| formula | symmetry | case | method | remark | result | experiment |
|---|---|---|---|---|---|---|
| PdNiSi2 | Pmn21 | +1% uniaxial strain along [001], other dimensions held | GGA-PBEsol | - | mean nearest-neighbour (NN) spacing 2.339 angstrom; shortest bond length from Pd to its first coordination sphere 2.335 angstrom; longest Pd bond length in the first coordination shell 2.802 angstrom | - |
| rhombohedral Ge2Si3 | R-3m | +4.5% biaxial strain in the (11-20) plane | Tersoff (force field) | - | atomic volume 22 Å3/atom | - |
| rhombohedral N8Si5Zr | R-3m | - | PBE0@PBE | - | computed bandgap energy 3.7 eV | - |
| InGa4AlN6 | Cm | - | GGA-PBEsol | doubtful: it includes the strain energy of another functional's geometry | ΔHf -0.8 eV/atom | - |
| rhombohedral Ge2Sn3 | R-3m | - | DFT-LDA | - | density of states within about 0.2 eV of the Fermi energy 0.495 states/eV per atom | - |
| trigonal BrCl2K3 | P-3m1 | - | GGA-PBE | - | ΔHf -1.8 eV/atom | - |
| 1T-NbTe2 | P-3m1 | - | vdW-DF-C09 | without LO-TO splitting | highest optical phonon frequency at Γ 263 cm^-1 | NbTe2 (monoclinic distorted 1T, C2/m): highest zone-centre phonon 254.1 cm⁻¹ (Raman spectroscopy) |
| trigonal Al3AsP2 | P3m1 | -2.4% biaxial strain in the (0001) plane, other dimensions held | GGA-PBEsol | - | lowest zone-center optical phonon frequency (negative if imaginary) 69.19 cm^-1; mean electronic dielectric constant ε∞ 8.623 | - |
| In2AlAs2Sb | P3m1 | -2.4% biaxial strain in the (0001) plane, other dimensions held | GGA-PBEsol | without LO-TO splitting | highest optical phonon frequency at Γ 351 cm^-1 | - |
| trigonal Hf2O6Sn | P-3m1 | - | GGA-PBEsol | - | computed bandgap energy 2.7 eV | - |
| orthorhombic IrO8Ru2Ti | Cmm2 | - | PET-OMat-S (machine-learned potential) | - | GH 98.41 GPa; aggregate Young's modulus Y (VRH) 259.6 GPa | - |
| orthorhombic Co3Fe4Pt | Cmmm | - | PW91 | - | density of states within about 0.2 eV of the Fermi energy 0.984 states/eV per atom; DOS spin polarization near EF -69.03 %; highest spin magnetic moment among all atomic sites 2.797 Bohr magnetons | - |
| orthorhombic IrMoO5 | Pmma | - | MS2 | - | density of states within about 0.4 eV of the Fermi energy 0.351 states/eV per atom | - |
| fluorite-type PtSn2 | Fm-3m | -2.4% biaxial strain in the (001) plane | GGA-PBEsol | without LO-TO splitting | highest optical phonon frequency at Γ 157 cm^-1 | - |
| monoclinic Se4SnV | P2/m | +3.6% uniaxial strain along [001], other dimensions held | DFT-LDA | - | net magnetic moment μ 0.1 μB/atom | - |
| B2 TiZn | Pm-3m | - | GGA-PBE | - | density of states within about 0.4 eV of the Fermi energy 0.761 states/eV per atom | - |